Calculated properties

Crystal & Symmetry & expt. & Theory & Remark & Heat of formation [eV/atom] \\
\hline
CaPbSn$_{2}$O$_{6}$ & P4/mmm, no. 123 & - & DFT (PBE) & - & -1.7 \\
AlGa$_{3}$P$_{3}$As & Cm, no. 8 & - & MACE-MPA-0 (machine-learned potential) & - & -0.5 \\
Mg$_{4}$SnO$_{5}$ & R$\bar{3}$m, no. 166 & - & DFT (PBE) & - & -2.2 \\
In2AuP3 & P3m1 & - & DFT (PBEsol) & - & 0.0 \\
NaLiLa2Hf4O12 & P1 & - & r2SCAN meta-GGA & - & -3.6 \\
platinum monogermanide & P2$_{1}$3, no. 198 & PtGe (Pnma): formation enthalpy = -90.79 kJ/mol (direct synthesis calorimetry) & WC & doubtful: it includes the strain energy of another functional's geometry & -0.3 \\
WZrSi2 & Pmc21 & - & DFT-LDA & doubtful: it includes the strain energy of another functional's geometry & -0.4 \\
Sr$_{2}$BiTaO$_{6}$ & P4/mmm, no. 123 & - & r2SCAN meta-GGA & doubtful: it includes the strain energy of another functional's geometry & -2.5 \\
HfCoNiSi2 & Cmme & - & r2SCAN meta-GGA & doubtful: it includes the strain energy of another functional's geometry & -0.7 \\
Na$_{2}$PdH$_{2}$ & I4/mmm, no. 139 & - & SevenNet-0 (machine-learned potential) & - & -0.3 \\
Sc$_{3}$AlO$_{6}$ & R3, no. 146 & - & DFT (PBEsol) & - & -3.4 \\
Na$_{2}$TlAlCl$_{6}$ & P4/mmm, no. 123 & - & DFT (PBEsol) & - & -1.2 \\